GaIn4As5 (Cm) by PBEsol (remark: without LO-TO splitting) -> highest optical phonon frequency at Γ 243 1/cm; vs experimental value: In0.8Ga0.2As (alloy, F-43m): highest zone-centre phonon = 250 cm⁻¹ (far-infrared reflectivity)
antiperovskite Mg3NSb, +1.6% biaxial strain in the (001) plane, other dimensions held by HSE06 -> theoretical Eg (direct) 1.486 eV; vs experimental value: Mg3NSb (Pm-3m): smallest direct gap = 1.3 eV (film, 295 K, optical absorption onset)
NbRb2Cl6 (Fm-3m, no. 225) by LDA -> formation energy -1.85 eV atom⁻¹; vs experimental value: formation enthalpy = -1619 kJ/mol, or -1.864 eV/atom
Cu2Nb (I4/mmm, no. 139) by BEEF-vdW -> B0 140 GPa
TlLiS (P3m1, no. 156) by MACE-MPA-0 (machine-learned potential) -> V/N 24.8 Å³ per atom
L12 Al3Zr (Pm-3m, no. 221) by PBEsol -> minimum optical phonon frequency ω_min at the Γ point (imaginary modes negative) 215.0 1/cm
zincblende AlP, -1% uniaxial strain along [110] by PET-OMAD-S (machine-learned potential) -> mean κ_lat (T = 300 K) 87.95 W/(m K), κl,avg (300 K, no isotope scattering) 87.95 W/(m K); vs experimental value: unstrained AlP (sphalerite, F-43m): thermal conductivity = 92 W/(m K) (300 K)
Al2CO (R-3m, no. 166), at 3 GPa by PET-OMAD-S+D3(BJ) (machine-learned potential) -> mean κ_lat (T = 300 K) 22.34 W/(m K), in-plane (⊥ c) lattice thermal conductivity at room temperature 24.02 W/(m K), lattice thermal conductivity κL along c at room temperature 18.95 W/(m K), κl,avg (300 K, no isotope scattering) 22.36 W/(m K)
Hf3S2Se2Te2 (P3m1), -2.25% biaxial strain in the (0001) plane, other dimensions held by TM -> theoretical band gap 0.00 eV
L11 PdPt by r2SCAN+rVV10 -> V/N 14.9 Å³ per atom
Ag6N2O6SeS (R3) by PBEsol -> B0 47 GPa
Ga4InAs4Sb (Imm2, no. 44) by PBEsol -> formation energy -0.23 eV atom⁻¹
Ga5Sc4Si3 (Cm, no. 8) by PBEsol (remark: doubtful: the cell and its end members may not have kept one structure) -> ΔH_mix relative to ScSi2 (Cmcm) and ScGa2 (Cmcm) 38.66 meV/atom
ZnNiY2 (P4/mmm, no. 123), on the lattice of Y2AuZn by r2SCAN -> average nearest-neighbor distance ⟨dNN⟩ 3.065 Å, average distance from the Ni site to its 8 nearest neighbors 3.037 Å
CsICl6 (R-3m, no. 166) by HSE06 -> theoretical Eg (direct) 2.905 eV
V2Sr2O7 (C2/m, no. 12) by vdW-DF-C09 -> directionally averaged hole effective mass (harmonic mean) 2.734 m0